First-principles data

AgAuF4 [I4/mcm], +2% (001) biaxial strain by PBEsol → cell volume per atom 14.8 Å3/atom; vs experimental value: unstrained AgAuF4 (I4/mcm): volume = 15.12 Å³/atom (diffraction)
cinnabar-type CdTe [P3_121], -3% (10-10) biaxial strain by PBE (remark: doubtful) → E_strain 12.72 meV atom⁻¹